First-principles data

compound  symmetry  system  method  volume [Å³/atom]  lab value
VS2IBr  P-1  -  rev-vdW-DF2  25  -
TiGaSi  Cmcm, #63  at 12 GPa  optB86b-vdW  14  -
Ca3SeC3  P-6m2  -  DFT-r2SCAN  19  -
Li₂CN₂ (lithium cyanamide)  I4/mmm, #139  -  DFT (LDA)  11  volume = 11.78 Å³/atom (diffraction)
Hf₄AlPb  I422, #97  -  MS-B86bl  21  -
Zr₂InSn  P4/mmm, #123  -  BLYP  23  -
ZnS (zinc sulfide)  P3m1, #156  +2% biaxial strain in the (10-10) plane  r²SCAN+D3(BJ)-ATM  20  unstrained ZnS (8-layer polytype, P63mc): volume = 19.71 Å³/atom (diffraction)
MgSc₂Ti  Cmmm, #65  -  DFT-HSE06  22  -
Mg₃Al  Pm3̄m, #221  -  DFT-HSE06  21  -
Ac₂YTl₃Te₆  C2/m, #12  +2% biaxial strain in the (010) plane  DFT-r2SCAN  40  -
Pd₂AuZn₃  P4/mmm, #123  at 2.5 GPa  LAK  15  -
double perovskite MgLa₂GeO₆  -  +1% uniaxial strain along [11-20]  DFT-HSE06  12  -
PtCu₃  Pmmm, #47  -  DFT (LDA)  12  -
SrMg₄  I4/m, #87  -  r²SCAN+rVV10  28  SrMg4 (P63/mmc): volume = 30.15 Å³/atom (diffraction)
LaYV₂O₈  I4̄, #82  -2% biaxial strain in the (100) plane  DFT-r2SCAN  12  -
CoPt3Si8  Pm-3m  -  r²SCAN+rVV10  15  -
CGe₂Si₂  R3m, #160  -  DFT-PBEsol  17  -
HSbS₂  C2/m, #12  +2.4% biaxial strain in the (010) plane  r²SCAN+D3(BJ)  22  -
CsHS (cesium hydrosulfide)  R3m, #160  -  r²SCAN+SOC  31  -
CaZnGa₂  R3̄m, #166  -  r²SCAN-L  21  -
LaAl3  Pmmn  -  rev-vdW-DF2  22  -
Co3Ir  P-6m2  -  SOGGA11  12  -
ZnS2C2O6F6  R-3  -  HSE06+D3(BJ)  13  -
CaPb₂SnTe₄  P4/mmm, #123  +1.2% biaxial strain in the (001) plane  MACE-MPA-0 (machine-learned potential)  35  -
CsAgAlF6  C2  -  DFT-HSE06  19  CsAgAlF6 (Pnma): volume = 15.37 Å³/atom (diffraction)
LiAgPb₂I₆  R3, #146  at 6 GPa  DFT-r2SCAN  32  -
MgNiP  P4/nmm, #129  -  OFR2  14  -
Zn₂GeO₄ (zinc germanate)  Imma, #74  -  DFT-r2SCAN  10  Zn2GeO4 (R-3): volume = 13.41 Å³/atom (diffraction)
α-PbO2-type silica  -  -  r²SCAN+D3(BJ)-ATM  8  SiO2 (P3121): volume = 12.62 Å³/atom (diffraction)
MgCd2ZnTe4  R3m  -  DFT-PBEsol  32  -
Mg₂Zn₃Te₅  I4̄m2, #119  -  DFT-PBEsol  30  -
CdThBr₆  C2/m, #12  -  HSE06+D3(BJ)  32  -